Crystal	Space group	Case	Method	Remark	Magnetic moment [Bohr magnetons per atom]	measured
FeNi₃	R3̄m	uniaxial [0001] strain of -1.2%	DFT-PBE	-	1.1	unstrained FeNi3 (Cu3Au type, Pm-3m): saturation moment per atom = 1.2 μB (ordered, approximate)
FeNi	R3̄m	-	DFT (LDA)	-	1.5	Fe0.5Ni0.5 (alloy, Fm-3m): saturation moment per atom = 1.65 μB (magnetisation)
RhCo4	R-3m	-	WC	-	1.4	-
FeMnBi₂O₆	P4/mmm	at 16 GPa	PW91	-	0.6	-
SnMnAg₂O₄	Pc	-	DFT-r2SCAN	-	0.0	-
NiFeO₃	R3̄	-1% equibiaxial strain in (101̄0)	DFT-PBE	-	0.0	-
NiMn₃Ag₄O₈	C2/m	-	DFT-r2SCAN	-	0.8	-
CuCoFe	P3m1	-	DFT-PBE	-	1.3	-
PdFe	R3̄m	-	LAK	-	1.7	PdFe (alloy, Fm-3m): saturation moment per atom = 1.685 μB (magnetic induction)
AgGdGe	P6̄2m	+1.6% equibiaxial strain in (0001)	DFT (LDA)	-	2.3	-
Co3Pt2Cu3	P4mm	-3% biaxial strain in the (001) plane	DFT-r2SCAN	-	0.8	-
CoPd3Ni2	Amm2	-	TPSS	-	0.7	-
TaFeSr₂O₆	P4/mmm	-	WC	-	0.4	-
VRhSr₂O₆	Fm3̄m	-	DFT-r2SCAN	-	0.0	-
Ga₂MnTa	Cmmm	-	DFT-PBE	-	0.7	-
Cr₂Ba₃Si₄O₁₄	C2	-	DFT-r2SCAN	-	0.3	-
Pt₂VS₆	C2/m	-	DFT (LDA)	-	0.1	-
γ-Ni	-	-	DFT-PBE	-	0.6	saturation moment per atom = 0.62 μB (ground state)
Cr₄TaC₅	R3̄m	FM ordering	DFT-PBE	-	0.5	-
Bi₂MnSe₂Te₂	-	isolated sheet	DFT-r2SCAN	-	0.7	-
L10 CoPt	P4/mmm	-	DFT-PBE	-	1.1	net moment = 1.2 μB/atom
In₂IrMn	Fm3̄m	at 3 GPa	DFT (LDA)	-	0.9	-
TiVO4	I-4m2	started as I-4m2	DFT-PBE	-	0.2	-
Fe2Mn3V4O18	P-1	-	DFT-r2SCAN	-	0.0	-
NiCoFe	I4mm	-	DFT-PBE	-	1.6	Fe0.3333Co0.3333Ni0.3333 (alloy, Fm-3m): saturation moment per atom = 1.7 μB (5 K, SQUID magnetometry)
VRuBa₂O₆	P4/mmm	+2% axial strain along [110] at fixed cross-section	DFT-PBE	-	0.2	-
cubic RuBaO₃	-	-	PBE+rVV10L	-	0.3	saturation moment per atom = 0.16 μB (3C cubic perovskite)
GaTlCo₄Mn₂	R3̄m	-	DFT-PBEsol	-	1.1	-
MnTe	P6₃/mmc	uniaxial [112̄0] strain of +1%	DFT-PBEsol	not the ground state; doubtful	1.9	-
CoCsCl₃	R3̄m	-	DFT-PBEsol	not the ground state	0.6	-
pyrophanite (TiMnO₃)	R3̄	uniaxial [0001] strain of +1%	PW91	-	0.0	-
Cu2NiInF7	Imma	-	DFT-r2SCAN	-	0.0	-